First-principles data

Task: estimate the RPBE result for As2CaMg2 [P-3m1].
Answer: lowest optical phonon at the zone centre (negative if imaginary) 101.8 cm⁻¹

Q: What does MS2 give for C2GeSi3 [P3m1] (remark: doubtful: the average over energy may be far from the value at the Fermi level itself, and can even change the other way)?
A: The density of states within about 0.4 eV of the Fermi level is 0.211 states/eV per atom.

Task: estimate the PBE+U result for CoNdO4Sr [Cmcm].
Answer: volume 13 Å³/atom

Task: estimate the PBE+SOC result for C2SiTa [P3m1] (remark: doubtful: it includes the strain energy of another functional's geometry).
Answer: formation energy 0.0 eV/atom

Task: estimate the SCAN result for C2TaW [R-3m].
Answer: density of states at the Fermi level 0.351 states/eV per atom and mean Fermi velocity 8.095 10⁵ m/s

Q: What does DFT (PBE) give for Al2N3Y [P-3m1]?
A: The volume is 11 Å³/atom.

Task: estimate the non-SCC DFTB+LJ (tight binding) result for MoS2 [R-3m].
Answer: density of states within about 0.2 eV of the Fermi level 0.407 states/eV per atom and mean Fermi velocity 4.688 10⁵ m/s

Q: What does DFT (r2SCAN) give for rock-salt SnS [Fm-3m]?
A: The volume is 24 Å³/atom.
In experiments on SnS (Fm-3m), the volume is 24.39 Å³/atom (diffraction).

Q: What does GFN1-xTB (tight binding) give for CuPt-ordered InGaP2 [R3m] (+3% biaxial strain in the (0001) plane) (remark: without LO-TO splitting)?
A: The highest zone-center phonon is 332 cm-1.
In the lab, unstrained InGaP2 (alloy, F-43m) shows a highest zone-centre phonon of 372 cm⁻¹ (infrared transmission).

Task: estimate the PET-MAD-S 1.6 (machine-learned potential) result for Ni3Ru3ScZr [P-4m2].
Answer: volume 14 Å³/atom

Task: estimate the DFT (PBEsol) result for BaCa2P2 [Cmc2_1].
Answer: volume 28 Å³/atom

Q: What does DFT (PBE) give for ZrNbO4 [P4/mmm] (+3.38% shear strain between [110] and [001])?
A: The density of states within about 0.2 eV of the Fermi level is 0.723 states/eV per atom.

Q: What does MACE-MPA-0 (machine-learned potential) give for NaBiTe2 [I41/amd] (remark: without LO-TO splitting)?
A: The highest zone-center phonon is 129 cm-1.

Task: estimate the DFT (PBE) result for NiPtSi2 [Pmn2_1] ((010) in-plane biaxial strain of -2.4%).
Answer: density of states within about 0.2 eV of the Fermi level 0.284 states/eV per atom, energy relative to the unstrained cell 13.09 meV/atom and mean in-plane stress, positive in tension -6.118 GPa

Task: estimate the DFT (PBEsol) result for O4SiSn [P2_1] (+3.6% uniaxial strain parallel to [100]).
Answer: hole mass (harmonic mean over directions) 4.465 m_e, energy relative to the unstrained cell 1.212 meV/atom and uniaxial stress, positive in tension 1.056 GPa

Q: What does optB88-vdW give for TiRu3O8 [C2/m] (-3% uniaxial strain along [001], other dimensions held)?
A: The density of states within about 0.4 eV of the Fermi level is 0.680 states/eV per atom, the energy relative to the unstrained cell is 8.454 meV/atom and the uniaxial stress, positive in tension is -8.358 GPa.

Q: What does r²SCAN+D3(BJ) give for orthorhombic silicon(IV) selenide [Ibam]?
A: The hole mass (harmonic mean over directions) is 1.302 m_e.

Task: estimate the rev-vdW-DF2 result for niobium(IV) sulfide [R-3m].
Answer: resistivity times mean free path, ρλ (in the basal plane) 9.773 10⁻¹⁶ Ω m² and resistivity times mean free path, ρλ (along c) 60.72 10⁻¹⁶ Ω m²

Q: What does rev-vdW-DF2 give for Ge2SbScTe5 [P3m1] ((0001) in-plane biaxial strain of +1.5%)?
A: The hole mass (harmonic mean over directions) is 0.128 m_e, the energy relative to the unstrained cell is 3.064 meV/atom and the mean in-plane stress, positive in tension is 1.140 GPa.

Q: What does r²SCAN+D3(BJ)-ATM give for dicopper sulfide [P4_32_12] (+0.5% uniaxial strain parallel to [110])?
A: The energy relative to the unstrained cell is 0.085 meV/atom and the uniaxial stress, positive in tension is 0.383 GPa.

Q: What does AM05 give for O6ReW [P4/mmm] (+3% [001] uniaxial strain, lateral dimensions fixed)?
A: The density of states within about 0.2 eV of the Fermi level is 0.168 states/eV per atom, the energy relative to the unstrained cell is 22.97 meV/atom and the uniaxial stress, positive in tension is 17.05 GPa.

Q: What does DFT (LDA) give for an isolated sheet of antimony(III) sulfide?
A: The electron effective mass is 0.20 m_e.

Q: What does AM05 give for LaNi2P2 [I4/mmm] (applied [110]–[001] shear of +3.6%)?
A: The density of states within about 0.2 eV of the Fermi level is 0.386 states/eV per atom.

Q: What does DFT (PBE) give for Cl2IK3 [P-6m2]?
A: The density is 2.360 g/cm³, the mean distance to the nearest neighbour is 3.293 Å, the lattice constant a is 4.557 Å, the lattice constant c is 12.33 Å and the mean distance from the K site to its first shell of neighbours is 3.393 Å.

Task: estimate the DFT (PBE) result for SnSi4C2Ge3 [Cm] (+1% uniaxial strain along [001]).
Answer: longest distance from Sn to its first shell of neighbours 2.249 Å and mean transverse strain -0.201 %

Task: estimate the DFT (PBEsol) result for Cl6KPSn2 [P4/mmm] (using the RbSn2PCl6 cell parameters).
Answer: mean distance to the nearest neighbour 2.867 Å and mean distance from the K site to its 12 nearest neighbours 3.612 Å

Q: What does DFT (PBE) give for Hg2MgS3 [Pmn2_1] (remark: doubtful: it includes the strain energy of another functional's geometry)?
A: The formation energy is -0.6 eV/atom.

Task: estimate the DFT (PBEsol) result for AsMgO6V [Cm] (+0.75% uniaxial strain parallel to [001]).
Answer: electron effective mass 2.86 m_e

Task: estimate the PBE0@PBE result for a sheet of BN.
Answer: theoretical smallest direct gap 6.863 eV

Q: What does AM05 give for AlN3Sc2 [Immm]?
A: The theoretical smallest direct gap is 1.519 eV.

Q: What does MACE-MPA-0 (machine-learned potential) give for AuO6SbSn2 [Pmm2] (remark: without LO-TO splitting)?
A: The highest zone-center phonon is 716 cm-1.

Task: estimate the DFT (PBEsol) result for AsIn2Sb [P-4m2].
Answer: shear modulus (Hill average) 22.41 GPa, Young's modulus (Hill average) 58.26 GPa, elastic constant C11 82.58 GPa, elastic constant C12 24.49 GPa, elastic constant C13 38.33 GPa and elastic constant C33 68.69 GPa